## CdMnSe2 (space group P-6m2, hexagonal), 2 + 2 superlattice
HSE06 results
remark: not the ground state
largest spin moment on one atom: 4.489 μB

## AgCeGe (space group P63mc, hexagonal)
PBEsol+SOC results
largest spin moment on one atom: 0.778 μB
largest orbital moment on one atom, in size: 0.571 μB
experimental value: ordered moment = 1.6 μB (for Ce, neutron powder diffraction)

## CsHoS2 (space group R-3m, rhombohedral)
TASK results
remark: not the ground state
largest spin moment on one atom: 3.796 μB

## Ce2CuAgO2S2 (space group P-4m2), 1 + 1 superlattice
HSE06 results
largest spin moment on one atom: 0.954 μB

## neptunyl fluoride, two-dimensional (2D) nanosheet, two layers, parallel, O over F
HSE06 results
largest spin moment on one atom: 1.122 μB

## MnCuNaTe2 (space group P3m1, trigonal)
HSE06 results
largest spin moment on one atom: 4.469 μB

## MnLi2Br2Cl2 (space group Cmmm, orthorhombic), 1 + 1 superlattice
WC results
largest spin moment on one atom: 4.312 μB
magnetocrystalline anisotropy (positive for an easy axis): -0.072 meV/atom
magnetocrystalline anisotropy per volume (positive for an easy axis): -0.539 MJ/m³
orbital moment of the most magnetic element: 0.003 μB

## americium oxybromide (space group P4/nmm, tetragonal)
LDA+U results
largest spin moment on one atom: 6.099 μB

## TiRb2Cl5 (space group P4/mmm, tetragonal)
HSE06 results
largest spin moment on one atom: 0.892 μB

## cesium manganese bromide (space group P63/mmc, hexagonal)
DD-r2SCANH results
remark: not the ground state
largest spin moment on one atom: 4.703 μB
experimental value: ordered moment = 3.5 μB (CsNiCl3 type, for Mn, 4.5 K)

## Bi2EuSrBa (space group P2/m, monoclinic), 1 + 1 superlattice
HSE03 results
largest spin moment on one atom: 6.741 μB

## VSr2O3 (space group P-3m1, trigonal)
HSE06 results
remark: not the ground state
largest spin moment on one atom: 2.454 μB

## CuSrBaO3 (space group Pmmm, orthorhombic), 1 + 1 superlattice
HSE06 results
remark: doubtful
largest spin moment on one atom: 0.192 μB

## RuFeSrBaO6 (space group F-43m, cubic), 1 + 1 superlattice
LAK results
remark: not the ground state
largest spin moment on one atom: 4.092 μB

## Cu3CoCd2Mg2 (space group P4/mmm, tetragonal), 2 + 2 superlattice
HSEsol results
remark: doubtful: differences from other cells or methods may come from unequal k-meshes, smearings or other settings
largest spin moment on one atom: 1.917 μB

## FeAlAg2S4 (space group I-4, tetragonal)
r2SCAN results
largest spin moment on one atom: 3.655 μB

## CrTiNa2Se4 (space group P2/m, monoclinic)
HSE06 results
largest spin moment on one atom: 3.211 μB

## NaCuMnSe2 (space group P3m1)
PBEsol0 results
largest spin moment on one atom: 4.462 μB

## Zr4Mn3Rh (space group P4/mmm)
LDA results
remark: doubtful: the result may owe much to the strain of another method's geometry
largest spin moment on one atom: 1.349 μB

## AuAgCe2Ge2 (space group P3m1, trigonal), 1 + 1 superlattice
PBEsol results
largest spin moment on one atom: 0.807 μB

## HoOH (space group F-43m, cubic)
PBE0 results
largest spin moment on one atom: 3.934 μB

## RuFeBa2O6 (space group Fm-3m, cubic)
HSE06 results
largest spin moment on one atom: 4.159 μB

## Mn2CoAl (space group F-43m)
r2SCAN results
largest spin moment on one atom: 3.620 μB

## AgCeOS (space group P4/nmm, tetragonal)
PBEsol results
largest spin moment on one atom: 0.824 μB

## FeZnNa2F6 (space group C2/m, monoclinic), 1 + 1 superlattice
HSE06 results
largest spin moment on one atom: 3.728 μB

## ErKO2 (space group R-3m, rhombohedral)
PBEsol+SOC results
largest spin moment on one atom: 2.711 μB
largest orbital moment on one atom, in size: 3.062 μB

## KGdSeS (space group P2/m)
LC-ωPBE results
largest spin moment on one atom: 6.991 μB

## MoTaO4 (space group P2/m)
HSE06+D3(BJ) results
largest spin moment on one atom: 2.509 μB

## PtNi2Co2Fe (space group Cm, monoclinic), 2 + 2 superlattice
PBEsol results
largest spin moment on one atom: 2.737 μB

## chromium sulfide chloride, two-dimensional (2D) nanosheet
LDA (VWN) results
largest spin moment on one atom: 2.795 μB

## AgTi (space group Pmma, orthorhombic)
PBEsol+SOC results
remark: doubtful: the result may owe much to the strain of another method's geometry
largest spin moment on one atom: 0.818 μB

## CuCeOS (space group P4/nmm, tetragonal)
PBEsol results
largest spin moment on one atom: 0.854 μB
density of states within about 0.4 eV of the Fermi level: 1.817 states/eV per atom
spin polarisation near the Fermi level: 73.98 %